Simulation summary

MgIn3(100) (I4/mmm, no. 139) (6.9 Å film) was studied in PBE, where its E_surf equals 0.5 J m⁻².
Within HSE06@PBE, monoclinic ZnWO4(001) (4.9 Å film) is found to have an electron affinity (EA) of 3.3 eV.
Within PBE, a two-dimensional structure of Bi3SbSe4Te2 is found to have an E_mix (reference: Bi2Se2Te and Sb2Se2Te sheets of the same type) of 0.432 meV/atom.
K2PdCl4 (P4/mmm, no. 123) was studied in PBEsol, where its heat of formation equals -1.4 eV atom⁻¹. As measured, it has a formation enthalpy of -1082 kJ/mol, or -1.602 eV/atom (298 K).
Within rVV10, neutral Ge on the Sb site in Ge2SbGaTe5 (P3m1, no. 156) (36-atom cell) is found to have an avg. 1NN radial relaxation around the defect (+ outward, − inward) of -0.041 angstrom and a maximum atomic displacement in the host lattice of 0.208 angstrom.
Within SevenNet-l3i5 (machine-learned potential), HfZrTi2Si8 (Cm) is found to have a Voigt–Reuss–Hill shear modulus of 75.19 GPa, a Hill-averaged Young's modulus of 192.8 GPa, a maximum phonon frequency at Γ (simulation cell) of 409.6 cm^-1 and a mixing energy relative to ZrTiSi4 and HfTiSi4 in the Amm2 structure of 0.447 meV/atom.
Fe substituting for Mn in MnNi3O4 (P2/m) (1 in 4) was studied in r2SCAN, where its density of states within about 0.4 eV of the Fermi energy equals 0.132 states/eV per atom, its near-E_F spin polarization equals 34.09 %, its net μ_spin per cell equals 0.961 Bohr magnetons and its largest local spin magnetic moment μ_spin equals 4.085 Bohr magnetons.
A sheet of orthorhombic GeS (Pnma) (1 layer) was studied in rev-vdW-DF2, where its calculated electronic band gap equals 1.6 eV. Measurements on GeS (Pnma) find a band gap of 1.6 eV (nanostructure, 60 layers, absorption edge).
TiPdSi2 (Pmn21, no. 31) was studied in MACE-MPA-0 (machine-learned potential) (remark: without LO-TO splitting), where its maximum zone-center phonon frequency (no LO-TO splitting) equals 305 cm^-1.
A two-dimensional structure of WSeTe (Pm, no. 6) (1 layer) was studied in PBEsol (remark: doubtful: it includes the strain energy of another functional's geometry), where its heat of formation equals -0.3 eV atom⁻¹.
Sn replacing In (next to 1 As and 3 P) in CuPt-ordered In2PAs (R3m, no. 160) (1 in 14) was studied in PBEsol, where its cell length a equals 4.235 angstrom, its c-axis length equals 20.91 angstrom, its average of the 4 shortest interatomic distances from the doping site equals 2.606 angstrom and its volume change per atom equals 0.979 %.
4H-SiC(10-10) (P63mc, no. 186) (10.7 Å film, hydrogen-capped) was studied in PBEsol, where its E_vac − E_VBM equals 5.0 eV.
Within PBE, HfGe3Si2N8 (Pm, no. 6) is found to have a cell length a of 8.105 angstrom, a cell length b of 3.098 angstrom, a c-axis length of 8.108 angstrom, a density ρ of 5.270 g cm⁻³, a ⟨d_NN⟩ of 1.814 angstrom and a β angle of the conventional unit cell of 119.1 °.
Within PBE, the (11-20) surface of ScAlN2 (R3m) (6.6 Å film) is found to have an E_surf of 1.4 J m⁻².
Within HSE06@PBE, neutral Ga on the In site in InGaS3 (R32, no. 155) (30-atom cell) is found to have a calculated max. energy gap near E_F of 0.916 eV. Experimentally, undoped InGaS3 (P61) has a band gap of 2.73 eV (imaging spectroscopic ellipsometry).
Within r2SCAN, neutral Hf on the Zr site (next to 3 C and 3 N) in HfZr2CN2 (P3m1, no. 156) (24-atom cell, from the pure elements) is found to have an E_f of -0.1 eV.
Within PBE+D3(BJ), a sheet of PbF4 (I4/mmm) (1 layer) is found to have a calculated direct band gap of 2.710 eV.
Within PBEsol, W2Co2BP (Pmn21, no. 31) is found to have a density of states within about 0.4 eV of the Fermi energy of 0.614 states/eV per atom.
A neutral Cl interstitial in Ca3AsCl3 (Pm-3m, no. 221) (28-atom cell, from the pure elements) was studied in PBEsol, where its E_f equals -0.4 eV.
SnSSe(110) (Imma, no. 74) (8.0 Å film) was studied in PBEsol, where its electron affinity (EA) equals 5.1 eV.
Within optB88-vdW, α-quartz SiO2(0001) (P3121, no. 152) (7.4 Å film) (remark: doubtful: it includes the strain energy of another functional's geometry) is found to have an E_surf of 2.4 J m⁻². When SiO2 (quartz, P3121) is measured, the mean surface energy is 0.78 J/m² (powder).
Within PBEsol, Cu replacing Ni in NiZnAl4 (I422, no. 97) (1 in 4) is found to have a ΔE_sub of 0.9 eV.
Ge replacing P in Ta2AsP (Imm2, no. 44) (1 in 9) was studied in PET-OMat-S (machine-learned potential), where its ΔE_sub equals 1.7 eV.
Within PBE, Mg5S3Se2(11-20) (R3m, no. 160) (4.1 Å film) is found to have a ⟨d_NN⟩ of 2.408 angstrom, an extent of the slab's atomic coordinates along the surface normal of 2.271 angstrom and a smallest interatomic separation of 2.350 angstrom.
The (11-20) surface of HfSiC2 (P3m1) (6.7 Å film) was studied in PBEsol, where its E_vac − E_VBM equals 3.8 eV.
Sc3BiO4S2 (Amm2) was studied in PBEsol, where its calculated electronic band gap equals 1.6 eV.
Within PBEsol, a two-dimensional structure of HfPt3S3Te5 is found to have a calculated electronic band gap of 0.0 eV.
Within PBEsol, Hf replacing In in In2Al3P4As (Cm, no. 8) (1 in 6) (remark: doubtful: the moment doesn't fit the electron count, so bands are partly filled on this k-mesh) is found to have a net μ_spin per cell of 0.664 Bohr magnetons and a largest local spin magnetic moment μ_spin of 0.245 Bohr magnetons.
Within PBE, a neutral S vacancy defect (next to 2 Nb and 1 W) in a sheet of NbWReS6 (27-atom cell) is found to have an E_vac − E_VBM of 5.6 eV.
HfSeTe (P3m1, no. 156) was studied in PBE, where its density of states within about 0.2 eV of the Fermi energy equals 0.212 states/eV per atom and its ⟨v_F⟩ equals 4.010 10⁵ m/s.
Within PBE+D3(BJ), a sheet of Sn2ZnO3 (P21/m) (1 layer) is found to have a calculated electronic band gap of 2.3 eV.
Within r2SCAN, NiIn2(101) (I4/mcm, no. 140) (6.3 Å film) (remark: doubtful) is found to have a density of states within about 0.2 eV of the Fermi energy of 0.581 states/eV per atom.